First-principles data

HgZn₂S₂Te in P3m1 by GGA-PBEsol → V/N 23.9 A^3/atom
Ti₄O₅ in I4/m, -1% equibiaxial strain in (100) by HSE → V/N 9.9 A^3/atom
LaY₂RhPd₂Al₃ in Amm2, +3% [001] uniaxial strain by PET-OMat-S (machine-learned potential) → V/N 20.7 A^3/atom
MgCo₂BiO₆ in R3, at 16 GPa by GGA-PBEsol → V/N 9.3 A^3/atom
MgYNi₂ in P6₃/mmc by SOGGA11 → V/N 18.7 A^3/atom
Zr₆SiSb₂ in P6̄2m by r²SCAN → V/N 21.7 A^3/atom
KAsSe₃ in Immm by GGA-PBEsol → V/N 29.0 A^3/atom
K₂Na₂CuPdS₄ in Cm by r²SCAN → V/N 22.2 A^3/atom
YAgCuSn in F4̄3m by rSCAN → V/N 19.6 A^3/atom
Ga₄PAsSb₂ in Amm2, at 0.5 GPa by HSE → V/N 24.9 A^3/atom
ScPd₆Sb in P4/mmm, -1.2% equibiaxial strain in (100) by GGA-PBEsol → V/N 15.4 A^3/atom
SrAu4In2 in I4/mmm by N12 → V/N 21.3 A^3/atom
V5W3Pd4 in I4mm, I4mm order with 67% unlike pairs by PET-OMat-S (machine-learned potential) → V/N 14.8 A^3/atom
L12 TiIr₃, at 2 GPa by BEEF-vdW → V/N 14.5 A^3/atom; vs measured: TiIr3 (Pm-3m) at ambient pressure: volume = 14.21 Å³/atom (diffraction)
Hf₄WCN₄ in I4mm by GGA-PBEsol → V/N 11.2 A^3/atom
Ga₄Al₄TeSe₇ in P3m1, -0.75% equibiaxial strain in (0001) by r²SCAN+D3(BJ) → V/N 25.1 A^3/atom
W4Se5Te3 in P3m1, +2% biaxial strain in the (0001) plane by PET-OMat-S+D3(BJ) (machine-learned potential) → V/N 22.2 A^3/atom
Ta8Ru3Zn in P4/mmm, at 12 GPa by HSE → V/N 15.7 A^3/atom
C₅H₄N₂O₃Se₂ in P1̄, at 3 GPa by r²SCAN+D3(BJ) → V/N 10.3 A^3/atom
rhombohedral BiAlO₃, -2.4% [112̄0] uniaxial strain by r²SCAN → V/N 11.0 A^3/atom
Mn₄Ru₈SbAs₃ in Pm3̄m by PET-OMat-S (machine-learned potential) → V/N 14.1 A^3/atom
NiPt in Amm2, +0.5% uniaxial strain along [001] by CHGNet 0.3.0 (machine-learned potential) → V/N 13.4 A^3/atom
BaIn6Si2 in P4/mmm by PET-OMAD-S (machine-learned potential) → V/N 25.3 A^3/atom
AlAs (aluminum arsenide), -2% equibiaxial strain in (001) by GGA-PBEsol → V/N 22.4 A^3/atom; vs measured: unstrained AlAs (F-43m): volume = 22.67 Å³/atom (diffraction)
In₈Ge₃ in C2/m, +1.2% equibiaxial strain in (001) by GGA-PBEsol → V/N 23.9 A^3/atom
PNO in I2₁2₁2₁ by SevenNet-l3i5 (machine-learned potential) → V/N 12.9 A^3/atom
Na₃VTe₄ in R3m by DFT-LDA → V/N 28.0 A^3/atom
TiCu2Al in P63/mmc, +1.5% biaxial strain in the (0001) plane by GGA-PBEsol → V/N 14.0 A^3/atom; vs measured: unstrained TiCu2Al (Fm-3m): volume = 13.66 Å³/atom (diffraction)
AlCrRh4Ga2 in P4/mmm, at 12 GPa by GGA-PBEsol → V/N 12.7 A^3/atom
Co2Ni3Si10 in Immm, -1.2% biaxial strain in the (001) plane by GFN1-xTB (tight binding) → V/N 14.2 A^3/atom
Ru₂CuAl₆ in C2/m by r²SCAN → V/N 13.8 A^3/atom
Li4CdP2 in R-3m by MACE-MPA-0 (machine-learned potential) → V/N 19.2 A^3/atom